DFT results

BiBeCl5 (space group #12) by r²SCAN+rVV10 → density 3.55 g/cm³, cohesion energy 3.21 eV atom⁻¹
LuRh4Zn3 (space group #65) by DFT-PBE → magnetic moment per atom 0.00 μB/atom
SrTh2I6 (space group C2/m) by r²SCAN+rVV10 → formation enthalpy -1.42 eV atom⁻¹
As4S5 (space group #11) by r²SCAN+D4 → mean atomic volume 25.6 Å³/atom [measured: volume = 25.17 Å³/atom (diffraction)]
NiMnSbO6 (space group #12) by DFT-r2SCAN → maximum on-site magnetic moment 2.60 μB, μ_0M_s 0.51 T, Fermi-level spin polarization magnitude 100 %, ferromagnetic stabilization energy relative to the lowest competing magnetic order 13 meV per magnetic atom
UAsP (space group #129) by DFT-r2SCAN → density 9.31 g/cm³, cohesion energy 4.77 eV atom⁻¹, density of states at the Fermi level 0.374 per eV per atom
Sr3Ga2P4 (space group #15) by DFT-HSE06 → calculated direct band gap 1.85 eV
pyrite-type RuTe2 by DFT-r2SCAN → mean atomic volume 22.3 Å³/atom [measured: volume = 21.75 Å³/atom (diffraction)]
HgTe (space group #2) by DFT-r2SCAN → mean atomic volume 33.4 Å³/atom [measured: HgTe (F-43m): volume = 33.50 Å³/atom (diffraction)]
CsPt2In (space group I-42d) by DFT-r2SCAN → density 8.86 g/cm³, cohesion energy 3.43 eV atom⁻¹
AsCl3 (space group P212121) by r²SCAN+D4 → mean atomic volume 28.4 Å³/atom
Rh2MnSi (space group #51) by DFT-r2SCAN → density 8.97 g/cm³, ΔE vs. competing phases 41 meV atom⁻¹, cohesion energy 5.40 eV atom⁻¹, density of states at the Fermi level 0.21 per eV per atom
Sc4NiSi5 (space group #59) by DFT-r2SCAN → formation enthalpy -0.82 eV atom⁻¹
CsNiI3 (space group #221) by r²SCAN+rVV10 → mean atomic volume 34.5 Å³/atom [measured: CsNiI3 (P63/mmc): volume = 36.41 Å³/atom (100 K, diffraction)]
LaInBr4 (space group P2/c) by optB86b-vdW → density 4.61 g/cm³, ΔE vs. competing phases 76 meV atom⁻¹
YAuO2 (space group #166) by DFT-HSE06 → calculated direct band gap 3.60 eV, density 8.02 g/cm³, ΔE vs. competing phases 30 meV atom⁻¹